Calculated properties

When ordered Rb<sub>0.5</sub>K<sub>0.5</sub>AuC<sub>2</sub> (I4/mmm) is calculated with PBEsol+D3(BJ), the direction-averaged optical dielectric constant is 3.982, the zero-frequency electronic refractive index (directional average) is 1.996 and the extraordinary minus ordinary refractive index is 0.876.
When TaAg<sub>2</sub>In (P4mm) (in the ZrAg<sub>2</sub>In lattice) is calculated with DFT-HSE06, the DOS near E<sub>F</sub> (about ±0.2 eV) is 0.400 states/eV per atom and the mean Fermi velocity ⟨v<sub>F</sub>⟩ is 5.995 10⁵ m/s.
When CsAcSeTe (R3m) is calculated with PET-OMat-S (machine-learned potential), the formation energy per atom is -1.65 eV/atom.
When Rb2NaRhI6 (P-3m1) is calculated with r²SCAN+D3(BJ) (remark: doubtful), the average electron effective mass is 0.77 m_e.
We ran DFT-PBEsol on GeSi<sub>3</sub>C<sub>3</sub>Sn (R3m) and found that its V/N is 13.8 Å^3/atom.
We ran DFT-PBEsol on cubic KTaO<sub>3</sub> (remark: without LO-TO splitting) and found that its highest Γ-point phonon frequency is 528 cm-1. Experimentally, KTaO3 (Pm-3m) has a highest zone-centre phonon of 546 cm⁻¹ (single crystal, 300 K, hyper-Raman scattering).
We ran DFT-PBEsol on Cd2HgSeTeS (C2) (remark: doubtful: it relaxed to a cell whose proportions differ from the given one's by over 8%) and found that its largest normal-mode wavenumber at the simulation cell's Brillouin-zone center is 265.1 cm-1 and its ΔH<sub>mix</sub> relative to Cd<sub>2</sub>HgSeTe<sub>2</sub> (Imm2) and Cd<sub>2</sub>HgSeS<sub>2</sub> (Imm2) is 6.601 meV/atom.
We ran r²SCAN0 on wolframite-type ScNbO<sub>4</sub> (P2/c) (+2% equibiaxial strain in (001)) and found that its theoretical lowest direct band-gap energy E<sub>dir</sub> is 6.246 eV. In experiments on unstrained ScNbO4 (monoclinic wolframite-type, P2/c), the band gap is 4.8 eV (powder, UV-vis diffuse reflectance).
We ran DFT-r2SCAN on K<sub>3</sub>TaSeTe<sub>3</sub> (R3m) (uniaxially strained by +0.8% along [1-100]) and found that its E<sub>strained</sub> − E<sub>unstrained</sub> is -0.041 meV/atom and its stress along the uniaxial loading direction (positive for tension) is -0.047 GPa.
When TiTe2 (P63mc) (+1.5% biaxial strain in the (0001) plane) is calculated with rVV10, the V/N is 28.9 Å^3/atom. In experiments on unstrained TiTe2 (P-3m1), the volume is 26.76 Å³/atom (diffraction).
We ran DFT-PBEsol on Pb<sub>3</sub>Hg<sub>3</sub>SeTe<sub>5</sub> (Pmm2) and found that its directionally averaged hole effective mass (harmonic mean) is 0.415 m_e.
When V<sub>3</sub>ZnC<sub>2</sub> (P6<sub>3</sub>/mmc) is calculated with optB86b-vdW, the DOS near E<sub>F</sub> (about ±0.4 eV) is 0.577 states/eV per atom.
When Cd4Zn2Se2Te3S (P1) is calculated with GLLB-SC, the theoretical band gap is 1.45 eV.
When Al<sub>3</sub>P<sub>2</sub>Sb (Imm2) is calculated with DFT-r2SCAN, the theoretical band gap is 0.98 eV.
When ZnRuAs (P-62m) is calculated with DFT-HSE06, the DOS near E<sub>F</sub> (about ±0.2 eV) is 0.220 states/eV per atom.
When MgYAuGa (F-43m) is calculated with DFT-PBEsol, the lowest optical phonon frequency at Γ (imaginary shown as negative) is 87.15 cm-1.
When Nb<sub>2</sub>Pd (I4/mcm) is calculated with DFT-HSE06, the V/N is 17.2 Å^3/atom.
We ran DFT (LDA) on ordered In<sub>0.375</sub>Ga<sub>0.625</sub>Sb (P3m1) and found that its theoretical band gap is 0.00 eV.
We ran DFT (LDA) on Cu<sub>2</sub>CdSiS<sub>2</sub>Te<sub>2</sub> (C2) and found that its V/N is 22.3 Å^3/atom.
When CrFe<sub>2</sub>ScN (P4/mmm) is calculated with DFT-r2SCAN, the DOS near E<sub>F</sub> (about ±0.4 eV) is 0.566 states/eV per atom, the spin polarisation near the Fermi level is -1.75 % and the maximum local spin moment is 2.170 μB.
We ran EAM (force field) on Pt<sub>3</sub>Ag<sub>2</sub>Cu (P-3m1) (uniaxially strained by +1% along [11-20]) and found that its lowest optical phonon frequency at Γ (imaginary shown as negative) is 34.16 cm-1.
When SrRuO<sub>3</sub> (I4/mcm) (-0.5% equibiaxial strain in (110)) is calculated with DFT-HSE06, the DOS near E<sub>F</sub> (about ±0.2 eV) is 0.179 states/eV per atom, the spin polarisation near the Fermi level is -99.99 %, the maximum local spin moment is 1.251 μB, the E<sub>strained</sub> − E<sub>unstrained</sub> is 0.839 meV/atom and the ⟨σ<sub>∥</sub>⟩ (tension positive) is -2.168 GPa. In the lab, unstrained SrRuO3 (perovskite, Pnma) shows an ordered moment of 1.4 μB (for Ru, neutron diffraction).
When Cu<sub>2</sub>P (Fm-3m) is calculated with DFT (LDA), the lowest optical phonon frequency at Γ (imaginary shown as negative) is 162.2 cm-1.
We ran DFT-HSE06 on In<sub>3</sub>Al<sub>3</sub>Sb<sub>2</sub>As<sub>4</sub> (P3m1) (2 GPa) and found that its lowest optical phonon frequency at Γ (imaginary shown as negative) is 30.66 cm-1.
When ordered Mg<sub>0.25</sub>Cd<sub>0.25</sub>Zn<sub>0.5</sub>Te (R3m) is calculated with DFT-r2SCAN, the lowest optical phonon frequency at Γ (imaginary shown as negative) is 27.61 cm-1, the direction-averaged optical dielectric constant is 6.997 and the zero-frequency electronic refractive index (directional average) is 2.645.
We ran DFT-PBEsol on ordered Al<sub>0.5</sub>In<sub>0.5</sub>N (P-4m2) (uniaxially strained by +2% along [100]) (remark: doubtful) and found that its direction-averaged optical dielectric constant is 6.459 and its zero-frequency electronic refractive index (directional average) is 2.541.
When Mg2Si (Fm-3m) (+1% biaxial strain in the (111) plane) is calculated with PBEsol+D3(BJ), the E<sub>strained</sub> − E<sub>unstrained</sub> is 1.876 meV/atom and the ⟨σ<sub>∥</sub>⟩ (tension positive) is 1.385 GPa.
We ran PET-MAD-S 1.6 (machine-learned potential) on Nb<sub>4</sub>CN<sub>2</sub> (I-4m2) (remark: without LO-TO splitting) and found that its highest Γ-point phonon frequency is 584 cm-1.
When Ag<sub>3</sub>RbS<sub>2</sub> (P-4m2) (0.5 GPa) is calculated with DFT (LDA) (remark: without LO-TO splitting), the highest Γ-point phonon frequency is 281 cm-1.
We ran optB88-vdW on Mg2LaPd2 (Fmmm) and found that its V/N is 21.6 Å^3/atom.
When Tl<sub>2</sub>In<sub>3</sub>P<sub>3</sub>S<sub>3</sub> (Pm) is calculated with DFT-r2SCAN, the directionally averaged hole effective mass (harmonic mean) is 0.973 m_e, the largest normal-mode wavenumber at the simulation cell's Brillouin-zone center is 352.5 cm-1 and the ΔH<sub>mix</sub> relative to In<sub>5</sub>P<sub>3</sub>S<sub>3</sub> (Pmm2) and Tl<sub>5</sub>P<sub>3</sub>S<sub>3</sub> (Pmm2) is 6.668 meV/atom.
When Mo<sub>3</sub>Au<sub>2</sub> (I4/mmm) is calculated with DFT-HSE06, the stiffness matrix element C33 is 288.9 GPa, the stiffness matrix element C44 is 99.83 GPa, the Poisson's ratio (Hill) is 0.320, the longitudinal acoustic velocity (polycrystalline average) is 4.621 km/s, the transverse wave speed c<sub>T</sub> in a polycrystalline solid is 2.375 km/s and the Debye characteristic temperature from elastic data is 312.0 K.